We ran BEEF-vdW on tetragonal Mn2FeGa [P4/mmm, No. 123] and found that its total magnetic moment per atom is 1.75 μB/atom. When Mn2FeGa (tetragonal Heusler (D0_22-type), I4/mmm) is measured, the saturation moment per atom is 0.1775 μB (5 K, magnetometry).
When tetragonal Pt2NiGa [P4/mmm, No. 123] is calculated with r²SCAN, the total magnetic moment per atom is 0.22 μB/atom.
When Fe2Pd3Cu [P4/mmm] (on the lattice of Fe2Pd3Au) is calculated with r²SCAN+rVV10, the total magnetic moment per atom is 1.21 μB/atom.
When Na3Ti2CoO6 [C2/m] is calculated with LDA, the total magnetic moment per atom is 0.17 μB/atom.